First-principles data

r2SCAN run on W3Ti2Ta3 (No. 71), +0.8% uniaxial strain along [001] finished: first-shell W bond distance (max.) = 2.822 Å, mean transverse strain ε_trans = -0.250 %
MACE-MPA-0 (machine-learned potential) run on GaRh2Sc (No. 63) finished: shear modulus (VRH average) = 44.94 GPa, E_Hill = 120.4 GPa, Poisson's ratio (Hill) = 0.339, longitudinal acoustic velocity (polycrystalline average) = 4.687 km s⁻¹, transverse elastic wave velocity in the polycrystal = 2.312 km s⁻¹, Debye temperature from elastic wave velocities = 307.8 K
rev-vdW-DF2 run on Pd2TeSe3 (No. 7) finished: unit-cell edge length a = 6.353 Å, b lattice parameter = 6.305 Å, lattice constant c = 6.365 Å, theoretical density = 7.521 g/cc, average nearest-neighbor distance ⟨d_NN⟩ = 2.570 Å, interaxial angle β in the conventional cell = 90.54 deg
PBEsol run on Mn7Fe2O6 (C2/m) (remark: doubtful) finished: E_form = -1.0 eV atom⁻¹
PBEsol+SOC run on PbNi6Cr (No. 123) finished: electronic density of states near the Fermi level (within about 0.2 eV) = 0.960 states/eV per atom, largest local spin magnetic moment μ_spin = 1.680 μ_B, largest magnitude of the atomic orbital moment μ_L = 0.019 μ_B
HSEsol run on RbTl2AsF6 (No. 225) finished: computed smallest direct gap = 3.861 eV, median optical excitation energy = 8.944 eV
SCAN+rVV10 run on Mn2O3 (R-3), -3% biaxial strain in the (0001) plane finished: largest local spin magnetic moment μ_spin = 4.643 μ_B; vs measured: unstrained Mn2O3 (Pbca): ordered moment = 3.5 μB (for Mn, 2 K, neutron powder diffraction)
SCAN+rVV10 run on Ga2NbTa2 (No. 127) (remark: doubtful: it includes the strain energy of another functional's geometry) finished: E_form = -0.4 eV atom⁻¹
r2SCAN run on C4H7I2NS2 (Cc), +2.4% uniaxial strain along [010] finished: V/N = 16 A^3/atom; vs measured: unstrained C4H7I2NS2 (Cc): volume = 15.58 Å³/atom (293 K, diffraction)
PBEsol run on NiRuPtSi3 (No. 6) finished: unit-cell edge length a = 4.992 Å, b lattice parameter = 3.073 Å, lattice constant c = 10.08 Å, theoretical density = 9.435 g/cc, average nearest-neighbor distance ⟨d_NN⟩ = 2.363 Å, interaxial angle β in the conventional cell = 90.03 deg
optPBE-vdW run on MoBr4 (No. 12), +0.8% uniaxial strain along [001] finished: largest local spin magnetic moment μ_spin = 0.755 μ_B
WC run on In2Al4N3As3 (P3m1) (remark: doubtful: it includes the strain energy of another functional's geometry) finished: E_form = -0.4 eV atom⁻¹
HSE06+D3(BJ) run on ZrTi4O10 (P-3m1) finished: computed energy band gap = 4.0 eV; vs measured: Ti0.8Zr0.2O2 (I41/amd): band gap = 3.29 eV (nanostructure, UV/vis spectroscopy)
HSE06+D3 run on C10H4F2O2S (Pnma), at 6 GPa finished: computed smallest direct gap = 4.310 eV, hole eff. mass (directional harmonic avg.) = 2.678 m0
PBEsol run on BaAl2ZrO6 (P21/c), +1.2% biaxial strain in the (001) plane (remark: doubtful) finished: hole eff. mass (directional harmonic avg.) = 1.687 m0
vdW-DF2 run on GaBN2 (No. 115), +1% uniaxial strain along [110] finished: computed smallest direct gap = 3.906 eV
r2SCAN run on IrCoTa (No. 65) finished: computed energy band gap = 0.0 eV
PBEsol run on ScPtCuIn (F-43m) finished: V/N = 17 A^3/atom
r2SCAN+D3(BJ) run on Ga6Se5S (No. 156) finished: hole eff. mass (directional harmonic avg.) = 0.338 m0, shear modulus (VRH average) = 18.57 GPa, E_Hill = 47.28 GPa, elastic stiffness constant C11 = 126.2 GPa, elastic stiffness constant C12 = 47.75 GPa
SevenNet-0 (machine-learned potential) run on TlHF2 (P63/mmc) (remark: without LO-TO splitting) finished: highest-frequency Γ mode without LO–TO splitting = 1922 cm-1
rVV10 run on Ni6TeSe7 (No. 8) finished: E_form = -0.2 eV atom⁻¹
GW (G₀W₀@PBE) run on CdHgMgS3 (No. 156) finished: computed smallest direct gap = 1.334 eV
r2SCAN run on BaSeP2O8 (C2/m) finished: E_form = -2.2 eV atom⁻¹
HSE06 run on IrMoTaTi (No. 216) finished: lowest optical-branch frequency at the BZ center (negative for an imaginary mode) = 164.4 cm-1